Computed values

scheelite-type HfGeO4 was studied in r²SCAN+rVV10, where its optical transition energy (median) equals 10.11 eV.
Within GGA-PBEsol, ZrMn3Pd12 (space group P4/mmm) is found to have a density of states within about 0.4 eV of the Fermi energy of 0.823 states/eV per atom, a spin polarisation of the electronic states near the Fermi level of 11.89 % and a highest spin magnetic moment among all atomic sites of 3.858 μ_B.
Within HSE, K2PdS2 (space group Cmc21) is found to have a calculated Eg (direct) of 2.739 eV.
Within GGA-PBEsol, ZrAuGa (space group #194) is found to have a density of states within about 0.2 eV of the Fermi energy of 0.722 states/eV per atom, a polycrystalline shear modulus in the Voigt-Reuss-Hill approximation of 62.80 GPa, a Hill Young's modulus EH of 164.0 GPa, a stiffness matrix element C11 of 272.6 GPa, a stiffness matrix element C12 of 105.8 GPa and a stiffness matrix element C13 of 100.2 GPa.
Within DSH, Sn2CdO2I2 (space group #12) is found to have a calculated band gap of 2.67 eV.
Within GGA-PBEsol, LiBr (space group #221) is found to have a mean atomic volume of 20.8 A^3/atom. Measurements on LiBr (Fm-3m) find a volume of 20.81 Å³/atom (diffraction).
Within PET-OMAD-S (machine-learned potential), Ta4VW (space group C2/m) is found to have a mean atomic volume of 16.6 A^3/atom.
Within optB86b-vdW, Ga5Al3As8 (space group #8) (under an applied pressure of 8 GPa) is found to have a calculated band gap of 1.10 eV.
Within SevenNet-0 (machine-learned potential), MnCo2Ge (space group Fm-3m) (+2% biaxial strain in the (111) plane) is found to have a mean atomic volume of 12.0 A^3/atom.
SrZn2InGe (space group #107) (using the SrMg2InGe cell parameters) was studied in GGA-PBEsol, where its density of states within about 0.2 eV of the Fermi energy equals 0.236 states/eV per atom.
LiScZr2O6 (space group #146) was studied in GGA-PBEsol, where its minimum optical phonon frequency ω_min at the Γ point (imaginary modes negative) equals 162.6 cm^-1, its ε∞ (isotropic average) equals 4.723, its long-wavelength index of refraction (isotropic average) equals 2.173 and its birefringence n∥ − n⊥ relative to the optic axis equals -0.057.
SO3 (space group #14) (ε_[001] = +1%, uniaxial) was studied in rev-vdW-DF2, where its calculated band gap equals 5.07 eV.